Simulation summary

Within DFT (PBEsol), tetragonal In4P3As (space group P-4m2, tetragonal) is found to have an elastic constant C33 of 90.04 GPa, an elastic constant C44 of 41.04 GPa, a Poisson's ratio (Hill average) of 0.292, a Vickers hardness (empirical estimate) of 4.667 GPa, a longitudinal speed of sound in a polycrystal of 4.589 km/s and a transverse speed of sound in a polycrystal of 2.489 km/s. tetragonal MgPd (space group P4/mmm, tetragonal) was studied in DFT (PBEsol), where its density equals 7.002 g/cm³, its mean distance to the nearest neighbour equals 2.730 Å, its lattice constant a equals 3.015 Å, its lattice constant c equals 3.411 Å and its mean distance from the Mg site to its 12 nearest neighbours equals 2.825 Å. Experimentally, it has a = 3.03 Å (CuAu I type (L1_0), primitive tetragonal cell). cubic Al3InP4 (space group P-43m, cubic) (in the InAl3As4 lattice) was studied in WC, where its calculated band gap equals 1.6 eV. antifluorite Na2Se (under biaxial strain of +2% in the (001) plane) was studied in PBE+D3(BJ), where its volume equals 26 Å³/atom. As measured, unstrained Na2Se (Fm-3m) has a volume of 26.31 Å³/atom (diffraction). Within DFT (PBEsol), cubic ZnSe (under biaxial strain of +0.75% in the (001) plane) is found to have a density of 5.318 g/cm³, a mean distance to the nearest neighbour of 2.446 Å, a shortest distance from Se to its first shell of neighbours of 2.446 Å, a longest distance from Se to its first shell of neighbours of 2.446 Å and a strain normal to the (001) plane of -0.899 %. In the lab, unstrained ZnSe (zincblende, F-43m) shows a density of 5.3 g/cm³ (300 K). Within DFT (PBEsol), PbGe3O8 (space group Immm) is found to have a density of 7.233 g/cm³, a mean distance to the nearest neighbour of 1.916 Å, a lattice constant a of 6.043 Å, a lattice constant b of 6.400 Å, a lattice constant c of 6.566 Å and a mean distance from Pb to its 6 nearest neighbours of 2.108 Å. Within PET-OMat-S (machine-learned potential), hcp Mg is found to have an elastic constant C44 of 18.83 GPa, a Poisson's ratio (Hill average) of 0.241, a longitudinal speed of sound in a polycrystal of 5.691 km/s, a transverse speed of sound in a polycrystal of 3.325 km/s and an elastic Debye temperature of 387.9 K. Measurements on it find a C44 of 16.5 GPa (single crystal), a Poisson's ratio of 0.29 (hcp, polycrystal), a longitudinal speed of sound of 5823 m/s (293 K), a transverse speed of sound of 3.05 km/s (drawn, annealed) and a Debye temperature of 406 K (calorimetric, low-temperature limit, low-temperature calorimetry). Within r²SCAN+rVV10, B1 ScN is found to have a calculated band gap of 0.3 eV. When it is measured, the band gap is 1.2 eV (rock salt, ARPES).